Simulation summary

r2SCAN gives Ru4Co5 (space group I4/mmm) a bulk modulus B of 226 GPa.
r2SCAN gives hexagonal MgHf2B6 (space group P6/mmm) (cell parameters taken from MgTi2B6) a bulk modulus B of 329 GPa.
Measurements on Mn2O3 (Ia-3) find a bulk modulus of 169.1 GPa (powder, synchrotron X-ray diffraction in a diamond anvil cell). PBEsol gives Mn2O3 (space group Ia-3) a bulk modulus B of 190 GPa.
PBEsol gives BaPdP (space group P63/mmc) a bulk modulus B of 77 GPa.